Mo1 S2 Se6 Ti2 W1 [Pmm2], (010) in-plane biaxial strain of +1% by r²SCAN+D3(BJ) (remark: without LO-TO splitting) → highest-frequency Γ mode without LO–TO splitting 384 1/cm
Al2 In1 N5 Sc2 [R-3m], (0001) in-plane biaxial strain of -1.2% by r²SCAN (remark: without LO-TO splitting) → highest-frequency Γ mode without LO–TO splitting 751 1/cm
Co5 Nb1 [F-43m], at a pressure of 6 GPa by HSE06 (remark: doubtful: the run may have ended in a false, metastable or unconverged electronic or spin state; without LO-TO splitting) → highest-frequency Γ mode without LO–TO splitting 463 1/cm
O1 V2 [P-3m1] by r²SCAN (remark: without LO-TO splitting) → highest-frequency Γ mode without LO–TO splitting 499 1/cm
Ag1 Cu5 [P4/mmm] by EAM (force field) (remark: without LO-TO splitting) → highest-frequency Γ mode without LO–TO splitting 253 1/cm
Pb1 S4 Te1 Zn4 [R3m], lattice parameters set to CdZn4S4Te values by r²SCAN (remark: without LO-TO splitting) → highest-frequency Γ mode without LO–TO splitting 371 1/cm
ZnCd5S4Se2 [Cm] by r²SCAN (remark: without LO-TO splitting) → highest-frequency Γ mode without LO–TO splitting 295 1/cm
Ga3 P1 Sb2 [I-4m2], at a pressure of 0.5 GPa by r²SCAN (remark: without LO-TO splitting) → highest-frequency Γ mode without LO–TO splitting 326 1/cm
In2Al2PAs3 [R3m], +1.12% shear strain between [1-100] and [11-20] by PBEsol (remark: without LO-TO splitting) → highest-frequency Γ mode without LO–TO splitting 365 1/cm
Cu1 Ru1 Zr4 [Cmmm], (100) in-plane biaxial strain of -1% by PBEsol (remark: without LO-TO splitting) → highest-frequency Γ mode without LO–TO splitting 233 1/cm
Mg2HfPt3 [P4/mmm] by HSE06 (remark: without LO-TO splitting) → highest-frequency Γ mode without LO–TO splitting 360 1/cm
BaAg2InSn [I-4m2] by PET-MAD-S 1.6 (machine-learned potential) (remark: without LO-TO splitting) → highest-frequency Γ mode without LO–TO splitting 133 1/cm
chalcopyrite zinc germanium diarsenide [I-42d] by PET-OMAD-S+D3(BJ) (machine-learned potential) (remark: without LO-TO splitting) → highest-frequency Γ mode without LO–TO splitting 277 1/cm [measured: highest zone-centre phonon = 276 cm⁻¹ (room-temperature micro-Raman)]
NbO (niobium(II) oxide) [Pm-3m], under uniaxial strain of -0.5% in the [111] direction by N12 (remark: without LO-TO splitting) → highest-frequency Γ mode without LO–TO splitting 554 1/cm
As1 Ga3 In1 N1 P2 [Pmm2], (001) in-plane biaxial strain of +3%, no out-of-plane cell relaxation by r²SCAN (remark: without LO-TO splitting) → highest-frequency Γ mode without LO–TO splitting 523 1/cm
Hf1 N1 Zr2 [C2], under uniaxial strain of +1% in the [100] direction by MACE-MPA-0 (machine-learned potential) (remark: without LO-TO splitting) → highest-frequency Γ mode without LO–TO splitting 469 1/cm